When Zn2MgK2Se4 [C2/m] is calculated with SevenNet-l3i5 (machine-learned potential), the volume is 26.1 Å³ per atom.
When HfSnSSe3 [Cm] is calculated with rVV10 (remark: doubtful: it relaxed to a cell whose proportions differ from the given one's by over 8%), the volume is 25.8 Å³ per atom.
As measured, NaAsSe2 (Pc) has a volume of 25.47 Å³/atom (100 K, diffraction). When NaAsSe2 [R-3m] is calculated with PBEsol, the volume is 22.6 Å³ per atom.
When NaAgAl2S4 [I-4] (-1% biaxial strain in the (001) plane) is calculated with N12, the volume is 21.3 Å³ per atom.